Computed values

Calculations on CuAgI₂ in P3m1 with DFT (LDA) yield a lowest zone-center optical phonon frequency (negative if imaginary) of 23.59 1/cm.
Calculations on a sheet of PbSe with revPBE yield an electron effective mass of 0.12 mₑ.
With MACE-MPA-0 (machine-learned potential), we obtain for Al₂GaBN₄ in Pmm2 a Voigt–Reuss–Hill shear modulus of 116.4 GPa, a Hill-averaged Young's modulus of 295.4 GPa, a VRH Poisson's ratio of 0.269, an empirical-model Hv of 17.58 GPa, a v_L (polycrystal) of 9.443 km/s and an aggregate shear-wave velocity V_S of 5.311 km/s.
Calculations on GaCr₂VO₆ in C2 with PBE+U yield a formation energy from the elements of -2.36 eV atom⁻¹.
In the lab, Fe2P (P-62m) shows an ordered moment of 2.2 μB (for Fe, the largest, at the site with five P neighbours, by neutron diffraction). With vdW-DF-C09, we obtain for Fe₂P (diiron phosphide) in Pnma a density of electronic states g(E) within roughly 0.4 eV on either side of the Fermi level of 0.964 states/eV per atom, a spin polarization near the Fermi level of -4.08 % and a largest local magnetic moment (spin contribution) of 1.357 Bohr magnetons.
Measurements on unstrained GaAs (F-43m) find a band gap of 1.4 eV (300 K). Calculations on WZ gallium arsenide (on the lattice of AlAs) with DFT-PBEsol yield a calculated lowest direct band-gap energy E_dir of 0.365 eV.
Calculations on ordered Sr₀.₅Ca₀.₅ZrO₃ in Cmmm with r²SCAN+rVV10 (remark: without LO-TO splitting) yield a highest Γ-point phonon frequency of 775 1/cm.
Calculations on LiNbTeO6 in R3 with PET-OMat-S (machine-learned potential) (remark: without LO-TO splitting) yield a highest Γ-point phonon frequency of 842 1/cm.
With DFT-PBEsol, we obtain for Ti₂ZrBa₃O₉ in P4/mmm (+3% biaxial strain in the (100) plane, other dimensions held) a direction-averaged in-plane stress σ_ip (positive for tension) of 10.43 GPa.
Calculations on ordered LiGa₀.₅Al₀.₅O₂ in C2/m (+3% biaxial strain in the (001) plane) with DFT-PBEsol yield a cell volume per atom of 8.9 Å3/atom.
With DFT-PBE, we obtain for CsCl-type AgLi (-2% uniaxial strain along [110]) a density of electronic states g(E) within roughly 0.2 eV on either side of the Fermi level of 0.299 states/eV per atom.
With DFT-r2SCAN, we obtain for AlKSTe in Pmm2 (at 1.5 GPa) a cell volume per atom of 30.8 Å3/atom.